DFT results

## TiK2F6 (P-3m1, no. 164)
SevenNet-0 (machine-learned potential) results
formation energy: -3.25 eV per atom

## α-quartz GeO2
PBEsol results
formation energy: -1.70 eV per atom
expt.: formation enthalpy -550 kJ/mol (298 K, thermochemical tables)